Calculated properties

crystal	space group	system	theory	average volume per atom [Å³ per atom]	experiment
tetragonal Y3SiGeF	P-4m2	2/2 SL	PET-MAD-S 1.6 (machine-learned potential)	23.7	-
hexagonal ordered Hf0.5Zr0.5C	P-6m2	-	LDA	12.2	-
hexagonal TaN (tantalum nitride)	P-62m	-	LAK	11.7	volume = 11.34 Å³/atom (diffraction)
rock-salt TiN	Fm-3m	-	PBEsol	9.3	volume = 9.49 Å³/atom (diffraction)
cubic SrCaScReO6	F-43m	1/1 SL	PBEsol	12.5	-
monoclinic TiNbRe2	C2/m	-	LAK	16.1	-
orthorhombic InBAl2Sb2As2	Pmm2	-	PBEsol	24.3	-
Ta2CN	P-62m	1 + 1 superlattice	PET-OMat-S (machine-learned potential)	11.9	-